Al12 Co1 Pt3 (P4/mmm), -2.25% (001) biaxial strain by EAM (force field) => volume per atom 15.0 Å^3/atom
Rb2 Se5 (C2/m) by DFT-r2SCAN => volume per atom 31.7 Å^3/atom [lab value: Rb2 Se5 (P212121): volume 32.22 Å³/atom (diffraction)]
Ca3 Mn1 Ni1 O6 (R-3c), -2.4% (11-20) biaxial strain by DFT-r2SCAN (remark: not the ground state) => volume per atom 11.1 Å^3/atom
Cd2 Cs1 Na1 Sb2 (P-3m1) by DFT-r2SCAN => volume per atom 32.8 Å^3/atom
Ti5Ir3 (Im-3m) by DFT-r2SCAN => volume per atom 15.0 Å^3/atom
Sc2Ir2Al (Immm) by DFT-PBEsol => volume per atom 17.4 Å^3/atom
CH3N3O2Se (P-1), under 8 GPa by rVV10 => volume per atom 9.4 Å^3/atom
Cu3 Ge1 Mn2 (P6_3/mmc) by MS2 (remark: not the ground state) => volume per atom 13.1 Å^3/atom
As1 B1 Ba1 S4 (C2/m) by DFT-r2SCAN => volume per atom 25.7 Å^3/atom
LiMnBi (P4/nmm) by PET-OMat-S (machine-learned potential) => volume per atom 24.7 Å^3/atom
chrysene (C18H12), under 0.5 GPa by r2SCAN+D3(BJ) => volume per atom 8.9 Å^3/atom [lab value: C18H12 (C2/c) at ambient pressure: volume 9.49 Å³/atom (125 K, diffraction)]
hcp Al (P6_3/mmc) by SevenNet-l3i5 (machine-learned potential) => volume per atom 16.5 Å^3/atom [lab value: Al (Fm-3m): volume 16.41 Å³/atom (diffraction)]
PdAu5Ni4 (Cmmm) by DFT-HSE06 (remark: doubtful) => volume per atom 15.2 Å^3/atom
Ag2CdSnSe2Te2 (Aem2) by DFT-r2SCAN => volume per atom 31.1 Å^3/atom
Bi1 F5 Sr1 (Immm) by DFT-PBEsol => volume per atom 21.0 Å^3/atom
Au1 Cu1 Ga2 La1 (P4/nmm), -0.5% (001) biaxial strain by DFT-PBEsol => volume per atom 18.8 Å^3/atom